Calculated properties

compound  space group  case  method  remark  result  experiment
BaCu2S2  #141  -  r²SCAN  -  lowest optical phonon frequency at Γ (imaginary shown as negative) 31.50 1/cm; mean high-frequency relative permittivity 5.363; n_avg (long-wavelength limit, mean over directions) 2.316  -
PbZnS2  Pmn21  at 1 GPa  r2SCAN+rVV10  -  lowest optical phonon frequency at Γ (imaginary shown as negative) 17.87 1/cm  -
magnesium selenate  #82  -  MACE-MPA-0 (machine-learned potential)  -  lowest optical phonon frequency at Γ (imaginary shown as negative) 84.93 1/cm  -
spinel zinc gallium oxide  -  pressure: 6 GPa  PBEsol  -  lowest optical phonon frequency at Γ (imaginary shown as negative) 126.6 1/cm; isotropic average of the lattice thermal conductivity tensor at 300 K 28.59 W/(m·K); mean κ_lat of the monoisotopic crystal at T = 300 K 29.11 W/(m·K)  ZnGa2O4 (Fd-3m) at ambient pressure: thermal conductivity = 19.46 W/(m K) (polycrystal, 295 K)
Mg3CdO4  #187  -  SevenNet-0 (machine-learned potential)  -  lowest optical phonon frequency at Γ (imaginary shown as negative) 108.5 1/cm  -
Al2NP  P3m1  at 2.5 GPa  PBEsol  -  lowest optical phonon frequency at Γ (imaginary shown as negative) 143.3 1/cm  -
ZnPb3S4  C2/m  -  PBEsol  -  lowest optical phonon frequency at Γ (imaginary shown as negative) -79.36 1/cm  -
AlSBr  #31  -  r2SCAN+D3(BJ)  -  lowest optical phonon frequency at Γ (imaginary shown as negative) 48.91 1/cm  -
KLiO  #64  sheared by +0.75% between the [100] and [010] axes  PBEsol  doubtful: the cell may not be fully relaxed  lowest optical phonon frequency at Γ (imaginary shown as negative) -25.94 1/cm  -
TaZrMn4  #216  in the HfZrMn4 lattice  SevenNet-l3i5 (machine-learned potential)  -  lowest optical phonon frequency at Γ (imaginary shown as negative) 107.9 1/cm  -
TiAl3-type TaNi3  -  (001) biaxial strain, ε = -3.6%  r²SCAN  -  lowest optical phonon frequency at Γ (imaginary shown as negative) 152.5 1/cm  -
YSc3Al4Ge4  #8  -  r²SCAN  -  lowest optical phonon frequency at Γ (imaginary shown as negative) 112.1 1/cm  -